rSCAN run on hcp Ru (P63/mmc), pressure: 4 GPa finished: V/N = 13.3 Å3/atom; vs expt.: Ru (P63/mmc) at ambient pressure: volume 13.57 Å³/atom (diffraction)
PBEsol run on MgCdW2O6 (Pmn21), -3.6% biaxial strain in the (010) plane finished: maximum first-shell Mg–neighbour separation r_max = 2.520 Å, lattice strain perpendicular to the (010) planes = 4.263 %
LDA run on alpha-SnCN2H5I3 (Amm2), [010] axis strained uniaxially by -1.5% (remark: doubtful: the gap is so narrow that the bands may be inverted) finished: electron band mass = 0.14 m_e
LDA run on SnSiO4 (P-421m) finished: calculated energy band gap = 2.27 eV
HSE06@PBE run on Sn2S3Se (P3m1) finished: calculated Eg^dir = 1.730 eV
r2SCAN run on InLiO (P4/mmm) finished: near-Fermi-level density of states (DOS, window half-width ≈ 0.2 eV) = 0.126 states/eV per atom
PBEsol run on Li5BiO (F-43m) finished: lattice parameter a = 7.819 Å, density ρ = 3.607 g/cm³, average nearest-neighbor distance ⟨dNN⟩ = 2.130 Å
PBE run on Si7C4Ge3 (Cm) finished: calculated energy band gap = 0.00 eV